When Pb₃SO₆ (P2₁/m) is calculated with LDA, the calculated minimum direct band gap is 2.834 eV.
We ran PBE on ScYBN₃ (C2/m) and found that its ΔEf is -1.2 eV atom⁻¹.
We ran PET-OMAD-S (machine-learned potential) on HfMg₄SiO₈ (C2/m) and found that its volume is 11 A^3/atom.
When GaLi₃ (Fm-3m) (+1% uniaxial strain parallel to [111]) is calculated with rev-vdW-DF2, the average DOS within approximately ±0.2 eV of the Fermi level is 0.402 states/eV per atom and the mean Fermi speed is 8.027 10⁵ m/s.
When ZrSiC₂ (P3m1) is calculated with PBE (remark: doubtful), the harmonic mean of the directional hole effective masses is 1.187 m0.
We ran PBEsol on InLa₃ (P6₃/mmc) (biaxially strained by -3.6% in the (10-10) plane) and found that its calculated bandgap is 0.0 eV. When unstrained InLa3 (Pm-3m) is measured, the band gap is 0 eV (a metal, no gap).
We ran PBEsol on ordered In₀.₈Al₀.₂P (Imm2) (pressurized to 8 GPa) and found that its calculated minimum direct band gap is 1.364 eV. When In0.8Al0.2P (P63mc) is measured, the band gap is 1.8 eV (nanostructure, 300 K, broad cathodoluminescence peak assigned to the shell).
We ran mBJ on Hf₂GeSiO₈ (I-4m2) and found that its calculated minimum direct band gap is 6.844 eV.